* TlAuP2(11-20) surface (R3m, rhombohedral), 6.1 Å film: PBEsol density of states within about 0.2 eV of the Fermi energy 0.353 states/eV per atom
* Ti2WSi6 (C2/m): PBEsol cell length a 8.687 Å, cell parameter along the b axis 3.130 Å, lattice constant c 9.781 Å, volumetric mass density 6.033 g/cm³, mean nearest-neighbour (NN) spacing 2.614 Å, cell angle beta (conventional cell) 112.0 °
* PtNi5 (Pmmm), (110) surface, 8.4 Å film: PBE mean nearest-neighbour (NN) spacing 2.481 Å, slab thickness d between the centres of the outermost atoms 6.462 Å, shortest interatomic contact 2.456 Å
* GaAlAsP (Cm), (010) surface, 5.9 Å film: PBEsol conduction band minimum below the vacuum level 5.08 eV
* Ga2NAs(11-20) surface (P3m1, trigonal), 5.4 Å film: PBE calculated lowest direct bandgap 0.941 eV
* W3S4Se2 (Cm), sheet, 2 layers: optB88-vdW (remark: doubtful) conduction band minimum below the vacuum level 3.59 eV
* ordered Hf0.5Zr0.5O2, (010)-oriented film, about 10 Å thick (on the ordered crystal's own axes), with Se for the outermost O: PBEsol conduction band minimum below the vacuum level 4.57 eV
* RuTiO4 (Cmmm), (010) surface, 13.3 Å film: r²SCAN density of states within about 0.2 eV of the Fermi energy 0.314 states/eV per atom, degree of spin polarisation around E_F -89.63 %, maximum atom-resolved spin moment 1.132 Bohr magnetons
* ordered Cd0.6Hg0.4S0.8Se0.2 (Cm, monoclinic), neutral S(i) center, 30-atom cell: HSE06 calculated gap between the highest occupied and lowest unoccupied levels 0.894 eV
* VHfS4 (P2/m, monoclinic), two-dimensional (2D) nanosheet, 1 layer: PBE density of states within about 0.2 eV of the Fermi energy 0.408 states/eV per atom, degree of spin polarisation around E_F 92.53 %, maximum atom-resolved spin moment 1.309 Bohr magnetons
* ordered InP0.6As0.4(11-20) surface (R3m, rhombohedral), 8.4 Å film: PBEsol ionization potential 5.09 eV
* m-ZrO2(100) surface, 10.1 Å film: revPBE (remark: doubtful: it includes the strain energy of another functional's geometry) E_surf 1.33 J/m² [expt.: ZrO2 (monoclinic, P21/c): mean surface energy = 1.9 J/m² (surface enthalpy, derived from calorimetric data)]
* AlB2-type NbB2 (P6/mmm, hexagonal), neutral V(Nb) center, 24-atom cell, Nb-rich: r²SCAN formation enthalpy 1.86 eV
* MnO (R-3m, rhombohedral), neutral V(Mn) center, 28-atom cell: PBE (remark: doubtful) M_tot per cell 3 Bohr magnetons
* GeSn3Si2N8 (Pm): PBEsol average electronic part of the relative permittivity 5.539, direction-averaged n(0) 2.354
* VMoB4 (Pmmm, orthorhombic), W(V) center, 1 in 4: PBEsol density of states within about 0.4 eV of the Fermi energy 0.463 states/eV per atom
* FeNi(11-20) surface (R-3m, rhombohedral), 8.8 Å film: EAM (force field) E_surf 1.85 J/m²
* ordered In0.5Ga0.5Se0.75Te0.25 (P3m1, trigonal), Bi(Te) center, 1 in 4: HSE06 calculated gap between the highest occupied and lowest unoccupied levels 0.000 eV
* γ-FeSi2(111) surface, 9.3 Å film: PBE E_surf 1.34 J/m²
* CdInAlO4 (R3m, rhombohedral), neutral In(Cd) center, 28-atom cell, from the pure elements: LDA (remark: doubtful: it includes the strain energy of another functional's geometry) formation enthalpy -0.68 eV
* HfO2 (P42/nmc, tetragonal): LDA V/N 10.5 Å^3/atom [expt.: HfO2 (P21/c): volume = 11.53 Å³/atom (diffraction)]
* TaSe2 (P63/mmc, hexagonal), two-dimensional (2D) nanosheet, 2 layers: PBE+D3(BJ) cleavage energy 0.57 J/m²
* FePd(10-10) surface (R-3m, rhombohedral), 5.5 Å film: PBE mean nearest-neighbour (NN) spacing 2.533 Å, slab thickness d between the centres of the outermost atoms 4.739 Å, shortest interatomic contact 2.466 Å
* CrF2(010) surface (P21/c, monoclinic), 11.6 Å film: PBE+U net magnetic moment μ 1.33 μ_B/atom